DFT results

Q: What does GGA-PBEsol give for Ta<sub>5</sub>Mn<sub>4</sub>Fe [P4/mmm]?
A: The volume is 14 Å^3/atom.

Q: What does HSE06 give for the (110) surface of Ta8Nb [I4/mmm] (13.9 Å film) (remark: doubtful: it includes the strain energy of another functional's geometry)?
A: The surface energy per unit area is 2.6 J m⁻².

Q: What does LDA give for a neutral vacancy on the titanium sublattice (site 2 of 3) in Ti<sub>3</sub>TaAl<sub>8</sub> [Amm2] (36 atoms per supercell)?
A: The mean density of states in a window of roughly ±0.4 eV centred on E<sub>F</sub> is 0.477 states/eV per atom.

Task: estimate the HSEsol result for a (001) film of EuVO4 (about 11 Å thick, with S for the outermost O) (remark: doubtful: this k-mesh is coarse for a metal).
Answer: E<sub>vac</sub> − E<sub>F</sub> 5.4 eV

Task: estimate the HISS result for a neutral vacancy on the silicon sublattice in Nb<sub>4</sub>AuSiC<sub>2</sub> [P-6m2] (32 atoms per supercell).
Answer: mean density of states in a window of roughly ±0.4 eV centred on E<sub>F</sub> 0.361 states/eV per atom

Q: What does EAM (force field) give for Co<sub>4</sub>CuAg<sub>5</sub>Al<sub>4</sub> [P-1]?
A: The G<sub>H</sub> is 42.28 GPa, the E<sub>VRH</sub> is 114.4 GPa, the highest zone-center phonon frequency of the computed cell is 314.5 cm-1, the ν (Hill average) is 0.353, the polycrystalline P-wave velocity is 4.973 km/s and the v<sub>t</sub> (polycrystal) is 2.373 km/s.

Task: estimate the HSEsol result for TiMo<sub>2</sub>Ge<sub>6</sub> [C222].
Answer: mean density of states in a window of roughly ±0.4 eV centred on E<sub>F</sub> 0.263 states/eV per atom

Q: What does GGA-PBEsol give for Ca6NiRhCu2 [Pm]?
A: The mean density of states in a window of roughly ±0.4 eV centred on E<sub>F</sub> is 0.484 states/eV per atom and the energy relative to the composition-weighted average of Ca<sub>3</sub>RhCu and Ca<sub>3</sub>NiCu in their P21/m forms is 1.691 meV/atom.

Task: estimate the GGA-PBEsol result for the Ag<sub>8</sub>Sn (001) surface [I4/mmm] (thickness t = 6.1 Å).
Answer: E<sub>vac</sub> − E<sub>F</sub> 4.3 eV

Task: estimate the BEEF-vdW result for Cu<sub>2</sub>HgSnSe<sub>2</sub>S<sub>2</sub> [Fmm2] (remark: doubtful: it includes the strain energy of another functional's geometry).
Answer: energy relative to the composition-weighted average of Cu<sub>2</sub>HgSnSe<sub>4</sub> and Cu<sub>2</sub>HgSnS<sub>4</sub> in their I-42m forms 6.130 meV/atom

Task: estimate the r²SCAN+D3(BJ) result for Si substituting for Al in AlB2 [P6/mmm] (1 in 8).
Answer: substitution energy E<sub>sub</sub> 2.3 eV

Q: What does GGA-PBEsol give for Mg substituting for Ca in Ca2Rh3Pt [R-3m] (1 in 8)?
A: The substitution energy E<sub>sub</sub> is 0.7 eV.

Q: What does LDA give for the Y<sub>2</sub>ScGa<sub>6</sub> (10-10) surface [P6/mmm] (thickness t = 6.3 Å)?
A: The mean density of states in a window of roughly ±0.2 eV centred on E<sub>F</sub> is 0.779 states/eV per atom.

Task: estimate the GGA-PBEsol result for the (010) surface of TaSn2 [Fddd] (4.9 Å film).
Answer: mean density of states in a window of roughly ±0.2 eV centred on E<sub>F</sub> 0.749 states/eV per atom

Task: estimate the HSEsol result for the ordered Hg<sub>0.5</sub>Zn<sub>0.5</sub>Se<sub>0.25</sub>Te<sub>0.75</sub> (11-20) surface [P3m1] (thickness t = 4.4 Å) (remark: doubtful: it includes the strain energy of another functional's geometry).
Answer: surface energy per unit area 0.2 J m⁻²

Q: What does MACE-MPA-0 (machine-learned potential) give for the (10-10) surface of InSbTe2 [R-3m] (5.1 Å film)?
A: The surface energy per unit area is 0.2 J m⁻².

Q: What does HSE06 give for S substituting for P in RbK2P [Fm-3m] (1 in 8)?
A: The computed width of the largest electronic gap close to E<sub>F</sub> is 1.012 eV and the maximum local spin moment is 0.008 μ_B.

Q: What does r²SCAN give for a (10-10)-oriented slab of Fe<sub>3</sub>Al (film thickness ca. 9 Å, Miller–Bravais indices {10-10} in the hexagonal parent, Mn substitution at the outermost Fe positions) (remark: doubtful)?
A: The E<sub>vac</sub> − E<sub>F</sub> is 4.6 eV.

Task: estimate the HSE06 result for a substitutional arsenic impurity at the antimony site (5-fold site) in Sr<sub>2</sub>Rh<sub>4</sub>BiSb<sub>3</sub> [C222] (1 in every 9 substituted).
Answer: substitution energy E<sub>sub</sub> 0.0 eV

Task: estimate the HSE06 result for a (101)-oriented slab of CuInSn (~11 Å slab cut parallel to the {111} planes of the cubic parent structure).
Answer: E<sub>vac</sub> − E<sub>F</sub> 4.2 eV

Q: What does OFR2 give for a substitutional zinc impurity at the gold site in Au<sub>2</sub>AgIn<sub>2</sub>Sn [P-4m2] (1 in every 8 substituted) (remark: doubtful: it includes the strain energy of another functional's geometry)?
A: The substitution energy E<sub>sub</sub> is 0.6 eV.

Task: estimate the r²SCAN result for VSn<sub>2</sub> [I4/mcm].
Answer: volume 20 Å^3/atom
In experiments on VSn2 (Fddd), the volume is 20.24 Å³/atom (diffraction).

Task: estimate the HSE06 result for the (11-20) surface of KTlI2 [R-3m] (9.8 Å film).
Answer: surface energy per unit area 0.1 J m⁻²

Task: estimate the vdW-DF-C09 result for Au substituting for Cu in YCu4Al2 [I4/mmm] (1 in 16).
Answer: mean density of states in a window of roughly ±0.4 eV centred on E<sub>F</sub> 0.361 states/eV per atom